hexagonal SrCu in P63/mmc | optPBE-vdW | average volume per atom: 31.4 Å^3/atom
ScAlO3 in P21/m | r²SCAN+D3(BJ) | average volume per atom: 11.7 Å^3/atom; vs experiment: ScAlO3 (Pnma): volume = 9.30 Å³/atom (293 K, diffraction)
monoclinic PbCdSn2Te4 in P2/m | r2SCAN | average volume per atom: 31.9 Å^3/atom
orthorhombic MgCd4Zn2Te7 in Imm2, uniaxial [100] strain of -2% | PET-MAD-S 1.6 (machine-learned potential) | average volume per atom: 32.7 Å^3/atom
triclinic ScSeCl7 in P1 | PET-MAD-S 1.6+D3(BJ) (machine-learned potential) | average volume per atom: 28.2 Å^3/atom
tetragonal AgSc4AlSe8 in P-42m, uniaxial [100] strain of +1.2% | SevenNet-l3i5 (machine-learned potential) | average volume per atom: 30.8 Å^3/atom
cubic Rn in Im-3m | rVV10 | average volume per atom: 59.8 Å^3/atom
orthorhombic NiAg4 in Immm | SevenNet-l3i5 (machine-learned potential) | average volume per atom: 16.8 Å^3/atom
Ni6Cu5Al in Immm, -1% uniaxial strain along [010] | PET-OMat-S (machine-learned potential) | average volume per atom: 11.3 Å^3/atom
Ag in Im-3m, +2.4% uniaxial strain along [001] | MACE-MPA-0 (machine-learned potential) | average volume per atom: 18.2 Å^3/atom; vs experiment: unstrained Ag (Fm-3m): volume = 17.06 Å³/atom (diffraction)
tetragonal Y3CuO in P4/mbm | MACE-MPA-0 (machine-learned potential) | average volume per atom: 20.3 Å^3/atom
Sr2RuCuZn6 in C2/m, +3% biaxial strain in the (001) plane | PET-OMat-S (machine-learned potential) | average volume per atom: 21.8 Å^3/atom
trigonal Ga6Al2Se5S3 in P3m1, +3% equibiaxial strain in (0001) | HSE06+D3 | average volume per atom: 25.0 Å^3/atom
rhombohedral manganese diboride in R-3m | r2SCAN | average volume per atom: 7.5 Å^3/atom; vs experiment: MnB2 (P6/mmm): volume = 7.93 Å³/atom (diffraction)
monoclinic HfZr2VN4 in C2, spin-paired calculation | HSE06 | average volume per atom: 11.1 Å^3/atom
orthorhombic Ta3Pd in Cmcm | PET-OMat-S (machine-learned potential) | average volume per atom: 17.5 Å^3/atom